| Formula | Space group | Method | Result | lab value |
|---|---|---|---|---|
| tetragonal Sr₂PdPt₃Bi₄ | No. 115 | HSE06 | theoretical band gap 0.00 eV | - |
| tetragonal Ce₃Mn₂N₆ | No. 139 | HSE06 | theoretical band gap 0.51 eV | - |
| monoclinic Ca₂ZrTiN₄ | No. 10 | r2SCAN | shear modulus 137 GPa; Young's modulus 329 GPa; Poisson ratio 0.20; density 4.60 g/cm³; hydrostatic bulk modulus 182 GPa; universal anisotropy index 0.04 | - |
| cubic YNi₂ | No. 227 | r2SCAN | plasma frequency 2.97 eV; rms Fermi velocity 3.71 ×10⁵ m/s; resistivity times mean free path 22.4 ×10⁻¹⁶ Ω m² | - |
| monoclinic C₆H₆N₂O | No. 14 | r2SCAN+rVV10 | nearest neighbours (H–N) 1.02 Å; nearest neighbours (C–H) 1.08 Å; nearest neighbours (C–O) 1.24 Å; nearest neighbours (C–N) 1.34 Å; nearest neighbours (C–C) 1.38 Å | - |
| rhombohedral CaCuF₆ | No. 166 | r2SCAN | unscreened plasma energy of free electrons 2.00 eV; least unscreened plasma energy over polarisations 1.69 eV; lowest plasmon 1.20 eV; width of clear window above plasmon 0.14 eV; sunlight absorbed by an opaque piece 75 %; daylight through a 10 nm film 66 % | - |
| Sr2Ni3F10 | C2/m | r2SCAN+U | elastic constant (C11) 156 GPa; elastic constant (C12) 62.6 GPa; elastic constant (C13) 52.5 GPa; elastic constant (C22) 132 GPa; elastic constant (C23) 62.9 GPa; elastic constant (C33) 125 GPa | - |
| rhombohedral CsZn₂(BO₃)Cl₂ | No. 155 | r2SCAN | distance to the next valence band 0.37 eV | - |
| rhombohedral Cr₂RuN | No. 160 | r2SCAN | quadrupole coupling size (N) 0.333 MHz; highest NQR line (N) 0.260 MHz | - |
| trigonal ordered ZrAs₀.₇₅P₀.₂₅ | No. 164 | r2SCAN | plasma frequency 2.87 eV; rms Fermi velocity 4.55 ×10⁵ m/s; resistivity times mean free path 30.1 ×10⁻¹⁶ Ω m²; lowest plasma frequency 2.17 eV; highest plasma frequency 3.16 eV; resistivity times mean free path along best axis 25.4 ×10⁻¹⁶ Ω m² | - |
| rhombohedral NaCa₃(CO₃)₄ | No. 155 | HSE06 | theoretical gap of one spin 6.99 eV | - |
| orthorhombic NiSnTe | No. 31 | r2SCAN | formation energy -0.24 eV per atom | - |
| rhombohedral InGa₂NpI₆ | No. 146 | r2SCAN+U | mean Bader basin volume (In) 33.6 Å³; mean Bader basin volume (Ga) 25.5 Å³; mean Bader basin volume (Np) 24.0 Å³; mean Bader basin volume (I) 53.0 Å³ | - |
| La2HfSe5 | Pnma | r2SCAN | hole mass (along c) 0.34 m_e; hole mass (along b) 0.51 m_e; hole mass (along a) 1.2 m_e | - |
| tetragonal Ti₂Ni₂Pt | No. 127 | r2SCAN | unscreened plasma energy of free electrons 3.32 eV; least unscreened plasma energy over polarisations 2.31 eV; lowest plasmon 11.54 eV; sunlight absorbed by an opaque piece 42 %; daylight through a 10 nm film 19 %; width of hyperbolic range 0.00 eV | - |
| DyNiSn | Pnma | r2SCAN | volume 20.1 Å³ per atom | volume = 20.26 Å³/atom (diffraction) |